DFT results

PET-OMAD-S (machine-learned potential) predicts that TiPd7 (space group I4/mmm) (remark: without LO-TO splitting) has a highest optical phonon frequency at Γ of 235 cm^-1.
rVV10 gives GeBi2Te4 (space group R-3m) (-0.5% uniaxial deformation along [0001]) an atomic volume of 33.8 Å³/atom. Measurements on unstrained GeBi2Te4 (R-3m) find a volume of 29.61 Å³/atom (diffraction).
HISS gives HfAu2 (space group P6/mmm) (fixed HfCu2 cell) a density of states within about 0.2 eV of the Fermi energy of 0.333 states/eV per atom and a ⟨v_F⟩ of 7.454 10⁵ m/s.
LDA gives CoBiS4 (space group C2/m) (remark: doubtful: it includes the strain energy of another functional's geometry) a formation energy per atom of -0.28 eV/atom.
LDA gives Hg2SnSiAs4 (space group I-4) an atomic volume of 25.3 Å³/atom.
PBEsol gives AgAu5Ga2 (space group I4/mmm) (remark: doubtful) a density of states within about 0.2 eV of the Fermi energy of 0.265 states/eV per atom.
PET-OMat-S (machine-learned potential) gives W4C2SiGe (space group P-6m2) (remark: without LO-TO splitting) a highest optical phonon frequency at Γ of 579 cm^-1.
HSE06 predicts that rocksalt zinc sulphide (space group Fm-3m) has a calculated electronic band gap of 0.73 eV. In experiments on ZnS (β, F-43m), the band gap is 3.6 eV (0 K).
PET-OMAD-S (machine-learned potential) gives WTi3C4 (space group Amm2) (remark: without LO-TO splitting) a highest optical phonon frequency at Γ of 763 cm^-1.
r2SCAN+D3(BJ) predicts that SrCaCdI6 (space group P312) has a formation energy per atom of -1.74 eV/atom.
r2SCAN predicts that W3V (space group Fm-3m) has a density of states within about 0.2 eV of the Fermi energy of 0.393 states/eV per atom, a ⟨v_F⟩ of 7.507 10⁵ m/s, a directionally averaged bare plasma frequency of 6.883 eV and a direction-averaged resistivity scaling figure of merit (ρ_0λ) of 9.274 10⁻¹⁶ Ω m².
r2SCAN predicts that Ba7SrSi16 (space group Pm) has a formation energy per atom of -0.45 eV/atom.
r2SCAN gives AgCuCdSiTe4 (space group I-4) a lowest optical phonon frequency at Γ (imaginary shown as negative) of 34.84 cm^-1.
PET-OMAD-S (machine-learned potential) predicts that Ti3Cu (space group P4/mmm) (remark: without LO-TO splitting) has a highest optical phonon frequency at Γ of 236 cm^-1.
PBEsol predicts that In3AlP3As (space group Pmm2) has a calculated electronic band gap of 0.77 eV.
PBEsol gives MgInCu (space group P4/nmm) an atomic volume of 18.6 Å³/atom.
HSE06 predicts that CaB2S4 (space group Cccm) (remark: doubtful) has a directional harmonic mean hole mass ⟨1/m_h*⟩⁻¹ of 0.612 m_e.
HSE06 predicts that CsYIn2Br5Cl (space group P1) has a directional harmonic mean hole mass ⟨1/m_h*⟩⁻¹ of 1.109 m_e, an arithmetic mean of the Voigt and Reuss shear moduli of 1.66 GPa, a VRH Young's modulus of 4.74 GPa, a max. Γ phonon freq. (computed cell) of 228.9 cm^-1, a mixing enthalpy with respect to R3 CsYIn2Cl6 and R3 CsYIn2Br6 of -1.181 meV/atom and a VRH Poisson's ratio of 0.428.
r2SCAN gives IrRhZnSi (space group F-43m) an atomic volume of 12.9 Å³/atom.
BEEF-vdW gives Sc4As3S (space group Cmmm) a density of states within about 0.4 eV of the Fermi energy of 0.288 states/eV per atom.
r2SCAN+rVV10 predicts that HfZrNbTe6 (space group P3m1) (biaxially strained by +1.6% in the (0001) plane) has a lattice strain Δd/d_0 of the (0001) planes of -0.983 %.
HSE06 gives InGaAl4P2Sb4 (space group Cm) an atomic volume of 26.9 Å³/atom.
r2SCAN predicts that normal spinel magnesium aluminum oxide (-3% uniaxial deformation along [111]) has a lowest optical phonon frequency at Γ (imaginary shown as negative) of 266.1 cm^-1, a mean κ_lat (T = 300 K) of 40.89 W m⁻¹ K⁻¹, a lattice thermal conductivity κ_⊥ (normal to c) at 300 K of 39.87 W m⁻¹ K⁻¹, a c-axis lattice thermal conductivity at 300 K of 42.92 W m⁻¹ K⁻¹ and an isotropic average of the lattice thermal conductivity tensor at 300 K in the absence of isotopic disorder of 41.41 W m⁻¹ K⁻¹. Experiment gives unstrained MgAl2O4 (spinel, Fd-3m) a thermal conductivity of 14.6 W/(m K) (300 K) and a thermal conductivity of 15.1 W/(m K) (ceramic).
PBEsol gives Cd2PtO4 (space group Pbam) a B_0 of 159 GPa.
LDA gives SrBO3 (space group P1) an atomic volume of 12.9 Å³/atom.
PBEsol gives Sr4CdPbP2As2 (space group Pm) a lowest optical phonon frequency at Γ (imaginary shown as negative) of 37.87 cm^-1.
r2SCAN gives RuCu8 (space group I4/mmm) a formation energy per atom of 0.13 eV/atom.
SCAN gives IrCuSn4 (space group P4/mmm) (remark: doubtful: it includes the strain energy of another functional's geometry) a formation energy per atom of -0.13 eV/atom.
PET-OMat-S (machine-learned potential) gives CoFe3Cu (space group P2/m) a formation energy per atom of 0.10 eV/atom.
PBEsol+SOC predicts that InAl3AsSb3 (space group Amm2) has a formation energy per atom of -0.15 eV/atom.
LDA predicts that Pb2SnI6 (space group R-3m) has an elastic modulus C13 of 11.36 GPa, an elastic modulus C33 of 23.19 GPa, an elastic modulus C44 of 8.10 GPa and a VRH Poisson's ratio of 0.289.
r2SCAN predicts that ScPtPdIn (space group F-43m) (-2.4% biaxial strain in the (111) plane) has a cell parameter a of 6.481 Å, a D_calc of 11.27 g/cm^3, a mean nearest-neighbour (NN) spacing of 2.774 Å, a shortest center-to-vertex distance in the Pd coordination polyhedron of 2.771 Å, a maximum distance from Pd to its first-shell neighbors of 2.911 Å and a lattice strain Δd/d_0 of the (111) planes of 2.255 %.